Simulation summary

1. BeGeLa₂O₆ (C2), temperature: 300: r2SCAN lattice thermal conductivity along the c axis at 300 K (BTE, r2SCAN) 15.92 W/m-K
2. double perovskite AgCs₂F₆In (Fm-3m): r2SCAN ΔEf -2.64 eV/atom
3. BCdLiS₃ (Cc): DD-RSH-CAM with spin-orbit coupling calculated electronic band gap 4.50 eV
4. Ba₂Ge₄Se₇Te₃ (Cc): G0W0 with spin-orbit coupling calculated electronic band gap 1.87 eV
5. GeNb₄Ni (I422), (112) slab, NM calculation: r2SCAN surface formation energy 2.40 J/m²
6. O₅Te₂ (P2₁): HSE06 calculated electronic band gap 3.22 eV
7. Ag₂Mg₅Sb₄ (Cmm2): r2SCAN ΔEf -0.34 eV/atom
8. AgLiSe (P4/nmm): r²SCAN+D4 ΔEf -0.75 eV/atom
9. BNi₄Si (Pnma): r²SCAN, quasi-harmonic to first order r²SCAN orientation-averaged coefficient of linear thermal expansion at 300 K 11.5 ×10⁻⁶ K⁻¹, linear thermal expansivity α averaged from 300 K to 1000 K using the r2SCAN meta-GGA 12.7 ×10⁻⁶ K⁻¹, average Grüneisen parameter at 300 K (r2SCAN) 2.08, r2SCAN thermal pressure coefficient at 300 K 7.70 MPa/K
10. Nd2LuGa5O12 (I4122): HSE06 (remark: 4f levels left out) calculated electronic band gap 5.02 eV
11. AsGaKSb₃ (Pnma): r²SCAN+rVV10 theoretical density 5.05 g cm⁻³, cohesive energy (E_coh) 2.91 eV/atom
12. Li2SrTiS4 (I-42m): r2SCAN volume per atom 21.6 Å³/atom
13. Hf₂MgS₄ (Fd-3m): r2SCAN variation of reflectance R with polarisation at 633 nm 0 points, mean interband contribution to Im ε between 800 and 2500 nm 7.4, ⟨σ_abs⟩/V over the 700–1350 nm band for a small sphere in H₂O 31.8 μm² per μm³, ⟨σ_abs⟩/V over the 400–700 nm band for a small sphere in H₂O 5.3 μm² per μm³
14. BaCaO₇V₂ (Pnma): r²SCAN+rVV10 shear modulus μ 24 GPa, modulus of elasticity in tension 64 GPa
15. Ag₂Li₂Pt (R-3m): r2SCAN line resistivity at 8 nm linewidth and 300 K (square cross-section, r2SCAN) 7.2 μΩ·cm
16. As₂Ga₂OSr (Pmn2₁): r²SCANh volume per atom 21.6 Å³/atom
17. BH₂NO (P1): r2SCAN shear modulus μ 23 GPa, modulus of elasticity in tension 59 GPa
18. Ag₃Se₃Y (R-3): G0W0 with spin-orbit coupling calculated electronic band gap 1.56 eV
19. HgTe6 (C2), temperature: 300: r²SCAN+rVV10 largest principal value of the r2SCAN BTE lattice thermal conductivity tensor at 300 K 1.01 W/m-K, direction-averaged phonon thermal conductivity of the isotopically pure crystal at 300 K from the Boltzmann transport equation with r2SCAN 0.78 W/m-K, 4ph scattering rate Γ_4ph normalised by the total rate for heat-carrying modes at 300 K (BTE with r2SCAN force constants) 15.7 %, MFP below which phonons contribute 50% of κ_lat at 300 K (r²SCAN, BTE) 21.8 nm, κ_lat along the a axis at 300 K from the phonon Boltzmann equation in r2SCAN 0.60 W/m-K, lattice thermal cond. κ_latt ∥ b (T = 300 K, r2SCAN, Boltzmann eq.) 0.73 W/m-K
20. CuNb₂Ti (P4/nmm): anisotropic Eliashberg theory in r²SCAN r2SCAN superconducting critical temperature from the anisotropic Eliashberg equations with any spin–orbit coupling (SOC) correction applied 10.9 K
21. SiO2 (Ia-3d): HSE06 calculated Eg^dir 7.61 eV [measured: SiO2 (P42/mnm): optical gap = 8.75 eV (single crystal, 290 K, optical absorption threshold)]
22. GaIn₄N₅ (P2₁): r²SCAN+rVV10 theoretical density 6.84 g cm⁻³, decomposition energy (negative if stable) 12 meV atom⁻¹, cohesive energy (E_coh) 3.99 eV/atom
23. Al₄O₂₀Zn₁₅ (I-4): r2SCAN minimum principal-axis plasma energy ħω_p,min 1.81 eV, intermediate-to-maximum principal plasma frequency ratio 1, total solar absorptance of a smooth, flat surface 66 %, visible light transmittance of a film 10 nm thick 98 %, −ε′/ε″ (633 nm) 0.00, reflectance R at λ = 633 nm 0.00 %
24. CaO₅Sc₃ (Cmcm), (130) slab: r2SCAN surface formation energy 1.07 J/m²